DFT results

VH2 (Fm-3m), on the lattice of NbH2 by DFT-PBE => electronic density of states near the Fermi level (within about 0.2 eV) 0.661 states/eV per atom, average electron speed at the Fermi level 2.593 10⁵ m/s, DOS spin polarization near E$_{F}$ 33.91 %, maximum local spin moment 1.405 μ_B
TiTaVC2 (R3m) by DFT (r2SCAN) => electronic density of states near the Fermi level (within about 0.2 eV) 0.373 states/eV per atom, orientationally averaged unscreened plasma frequency 2.550 eV, free-carrier plasma energy in the ab plane 2.460 eV, free-carrier plasma energy in the c direction 2.721 eV, direction-averaged ρλ 23.14 10⁻¹⁶ Ω m², resistivity–mean free path product in the basal plane 24.10 10⁻¹⁶ Ω m²
Rb (elemental rubidium) (Im$\bar{3}$m) by WC => electronic density of states near the Fermi level (within about 0.2 eV) 0.890 states/eV per atom, average electron speed at the Fermi level 7.321 10⁵ m/s
C15 Pt$_{2}$La by optB88-vdW => electronic density of states near the Fermi level (within about 0.2 eV) 0.385 states/eV per atom
hafnium molybdenum nitride (Hf$_{3}$MoN$_{4}$) (P$\bar{6}$m2) by DFT-PBE => electronic density of states near the Fermi level (within about 0.2 eV) 0.531 states/eV per atom
Ti$_{3}$Ta$_{3}$Al$_{2}$ intermetallic (R32), lattice fixed to that of Ti$_{3}$W$_{3}$Al$_{2}$ by DFT-PBEsol => electronic density of states near the Fermi level (within about 0.2 eV) 1.284 states/eV per atom
cubic ReO3 (Pm-3m) by revPBE => electronic density of states near the Fermi level (within about 0.2 eV) 0.223 states/eV per atom, average electron speed at the Fermi level 8.581 10⁵ m/s
hafnium tungsten carbide (HfWC) (P3m1) by WC => electronic density of states near the Fermi level (within about 0.2 eV) 0.360 states/eV per atom, average electron speed at the Fermi level 2.253 10⁵ m/s
Ag$_{2}$CuTi intermetallic (P3m1) by DFT-PBEsol => electronic density of states near the Fermi level (within about 0.2 eV) 0.562 states/eV per atom, average electron speed at the Fermi level 4.489 10⁵ m/s, Voigt–Reuss–Hill shear modulus 31.17 GPa, VRH Young's modulus 86.31 GPa, C$_{11}$ 163.6 GPa, C$_{12}$ 116.4 GPa
hafnium titanium tungsten carbide (HfTiWC$_{2}$) (R3m) by DFT (r2SCAN) => electronic density of states near the Fermi level (within about 0.2 eV) 0.252 states/eV per atom
Hf$_{2}$NbC$_{2}$N (I4mm) by DFT-PBEsol => electronic density of states near the Fermi level (within about 0.2 eV) 0.286 states/eV per atom, Voigt–Reuss–Hill shear modulus 198.9 GPa, VRH Young's modulus 484.3 GPa, C$_{11}$ 551.3 GPa, C$_{12}$ 212.0 GPa, C$_{13}$ 113.9 GPa
Rh (Fm-3m) by DFT-PBEsol => electronic density of states near the Fermi level (within about 0.2 eV) 1.266 states/eV per atom, average electron speed at the Fermi level 6.215 10⁵ m/s, Voigt–Reuss–Hill shear modulus 174.9 GPa, VRH Young's modulus 438.5 GPa, C$_{11}$ 471.7 GPa, C$_{12}$ 208.4 GPa; vs experiment: shear modulus = 153 GPa, Young's modulus = 380 GPa (fcc, 298 K, annealed), C11 = 412.6 GPa (single crystal, 300 K), C12 = 194 GPa (single crystal)